Simulation summary

Formula	Space group	Case	Theory	Remark	Theoretical electronic band gap [eV]	experiment
SnNb2O6	C2/c	+3% biaxial strain in the (001) plane	HSE06 hybrid DFT	-	2.63	unstrained SnNb2O6 (C2/c): optical gap 2.3 eV (powder, diffuse reflectance)
rhombohedral GaNi2BiO6	R3, #146	-	r2SCAN+rVV10	-	0.36	-
tetragonal CuLa2LiO2S2	P-4m2, #115	-	HSE12s	-	3.50	-
tetragonal AgRbC2	P4_2/mmc, #131	-	HSE06 hybrid DFT	-	3.80	-
tetragonal AuMgCa2N	P4/mmm, #123	-	HSE06 hybrid DFT	-	0.00	-
tetragonal Ir2Ta3	P4/mmm, #123	-	r2SCAN meta-GGA	-	0.00	-
Be2AlGaSi2P6	P1	-	HSE06 hybrid DFT	-	2.07	-
Hg2Sn2AsSb3	C2	-	DFT (PBEsol)	-	0.00	-
rhombohedral AlCuS2	R-3m, #166	-	DD-r2SCANH+SOC	-	2.88	AlCuS2 (chalcopyrite): band gap 3.5 eV (approximate)
trigonal Zn3Cd3Se5Te	P3m1, #156	-	HSE06 hybrid DFT	-	1.35	-
tetragonal In3Cu12Fe	P4/mmm, #123	-	HSE06 hybrid DFT	-	0.00	-
tetragonal Pd6MnCr	P4/mmm, #123	-	PBEsol+DMFT	-	0.00	-
trigonal AlAgS2	P3m1, #156	-0.5% uniaxial strain parallel to [11-20]	HSE06 hybrid DFT	-	2.85	AlAgS2 (I-42d): band gap 3.19 eV (the energy of the direct band-edge exciton, at 300 K, by thermoreflectance spectroscopy, on a single crystal)
hexagonal Ti3C2Si	P6_3/mmc, #194	+1% isotropic strain within the (10-10) plane	HSEsol	-	0.00	unstrained Ti3C2Si (P63/mmc): band gap 0 eV (a metal, no gap)
Cd2GeSe4	I-42m	-	HSE06 hybrid DFT	-	2.31	-
orthorhombic SeO2Cl2	Fdd2, #43	-	TASK	-	3.31	-
tetragonal FeCuCaGe2	I-4m2, #119	-2.4% isotropic strain within the (001) plane	r2SCAN meta-GGA	not the ground state	0.00	-
tetragonal AuNb	P4/mmm, #123	+1% isotropic strain within the (001) plane	HSE06 hybrid DFT	-	0.00	-
trigonal Sb2AlPAs2	P3m1, #156	at 3 GPa	HSE06 hybrid DFT	-	0.00	-
tetragonal HgI	I4/mmm, #139	-	r2SCAN+D3(BJ)	-	1.75	band gap 2.37 eV (at 300 K, by optical absorption, on a single crystal)
cubic AlHg2La	Fm-3m, #225	-	HSE06 hybrid DFT	-	0.00	-
rhombohedral ordered In0.5Ga0.5Sb	R-3m, #166	-	DFT (PBEsol)	-	0.00	In0.5Ga0.5Sb (alloy, F-43m): band gap 0.34 eV
tetragonal FeKP	P4/nmm, #129	at 1.5 GPa	r2SCAN meta-GGA	-	0.00	-
monoclinic ordered K0.5Rb0.5CdCoCl6	C2, #5	-	r2SCAN meta-GGA	-	2.00	-
rhombohedral Zn4Co3	R-3m, #166	-	AM05	-	0.00	-
monoclinic Bi2CaIn4	C2/m, #12	-	DFT-LDA	-	0.00	-
orthorhombic Co2Ca2SiN	Immm, #71	-	r2SCAN meta-GGA	-	0.00	-
cubic AlRhIrMg	F-43m, #216	+3% isotropic strain within the (001) plane	HSE06 hybrid DFT	-	0.00	-
monoclinic ordered Sb2S0.5Se0.5Te2	Cm, #8	-	r2SCAN+D3(BJ)	-	0.52	-
trigonal PtHfS3Te	P3m1, #156	ε = +4.5% along [0001], all other strain components zero	HSE12s	-	0.91	-
trigonal BAl5N5Sb	P3m1, #156	-	HSE06 hybrid DFT	-	0.00	-
orthorhombic ZrNb2VSi4	Pmmm, #47	at 12 GPa	DFT (PBEsol)	-	0.00	-